Within GGA-PBEsol, rhombohedral AgFe2IO6 [R3, No. 146] (remark: without LO-TO splitting) is found to have a maximum zone-center phonon frequency (no LO-TO splitting) of 617 cm^-1.

LaScNi2Sn2 [P-3m1] (at 2 GPa) was studied in r2SCAN+SOC, where its N(E) within ~0.2 eV of EF equals 0.416 states/eV per atom.

orthorhombic Ge2IrPt [Pmc2_1, No. 26] was studied in HSE, where its calculated energy gap equals 0.0 eV.

Within HSE, tetragonal Ba2Mg [I4/mmm, No. 139] is found to have a lowest q = 0 optical phonon frequency ν_opt (minus sign if imaginary) of 56.95 cm^-1.

τ-MnAl [P4/mmm] (-2.4% biaxial strain in the (110) plane, other dimensions held) was studied in HSE (remark: doubtful), where its lowest q = 0 optical phonon frequency ν_opt (minus sign if imaginary) equals 262.1 cm^-1.

Within r2SCAN+rVV10, rocksalt RaS is found to have an atomic volume of 36 Å^3/atom.

tetragonal CdClFrI2 [P4/mmm, No. 123] was studied in DFT-LDA, where its N(E) within ~0.4 eV of EF equals 0.420 states/eV per atom.

Within GGA-PBEsol, BaSrCu4 [Immm] (remark: without LO-TO splitting) is found to have a maximum zone-center phonon frequency (no LO-TO splitting) of 183 cm^-1.

Within rev-vdW-DF2, HfZrTi2S8 [P3m1] (remark: doubtful: the gap is so narrow that the bands may be inverted) is found to have a direction-averaged hole mass mh (harmonic mean) of 0.719 mₑ.

monoclinic Li2Na2O4Sn [C2/m, No. 12] was studied in r²SCAN, where its atomic volume equals 12 Å^3/atom.

trigonal CdCl6SbTl [P312, No. 149] was studied in HSE, where its calculated lowest direct band-gap energy E_dir equals 3.912 eV.

B2PSb [P-4m2] was studied in MACE-MPA-0 (machine-learned potential), where its atomic volume equals 15 Å^3/atom.

Within r2SCAN+D4, tetragonal AuBa2O4 [I4/mmm, No. 139] is found to have an atomic volume of 16 Å^3/atom.

SrCaZrPbO6 [R3] (+1.6% uniaxial strain along [1-100], other dimensions held) was studied in r²SCAN, where its static dielectric constant equals 23.

tetragonal CuGeZr [I4/mmm, No. 139] was studied in PET-OMat-S (machine-learned potential), where its atomic volume equals 17 Å^3/atom.

Within r²SCAN, Sr2Ta2O7 [Cmcm] (at 20 GPa) is found to have a maximum distance from O to its first-shell neighbors of 2.100 Å and a volumetric change of -12.98 %.

Within r2SCAN+D3(BJ), Rb2CdGeSe4 [I-42m] is found to have a formation enthalpy of -1.0 eV per atom.

tetragonal AlO2Rb [I-42d, No. 122] was studied in GGA-PBEsol, where its B0 equals 73 GPa.

Within PBEsol+D3, orthorhombic BGa3P6Sb2 [Pmm2, No. 25] is found to have a N(E) within ~0.4 eV of EF of 0.146 states/eV per atom.

full-Heusler Co2MnSn was studied in r2SCAN+rVV10, where its atomic volume equals 13 Å^3/atom. In the lab, it shows a volume of 13.57 Å³/atom (diffraction).

Within GGA-PBEsol, Ni6InSn [P-6m2] is found to have a formation enthalpy of -0.2 eV per atom.

orthorhombic AuNb [Pmma, No. 51] was studied in GGA-PBEsol, where its θD from the mean sound velocity equals 281.1 K.

Ag2Au2Al [C2/m] was studied in HSE, where its formation enthalpy equals -0.2 eV per atom.

Within rev-vdW-DF2, CdP2 [Pna21] is found to have an atomic volume of 24 Å^3/atom. In the lab, it shows a volume of 23.07 Å³/atom (diffraction).